{"formula": "monoclinic Ta3Zr2NbN3", "sg": "Cm", "case": "under biaxial strain of +1.5% in the (001) plane", "xc": "PET-OMat-S (machine-learned potential)", "average volume per atom [Å³/atom]": 14.5}
{"formula": "cubic elemental selenium", "sg": "Pm-3m", "xc": "LDA", "average volume per atom [Å³/atom]": 21.3, "experiment": "Se (P21/c): volume = 29.81 Å³/atom (299 K, diffraction)"}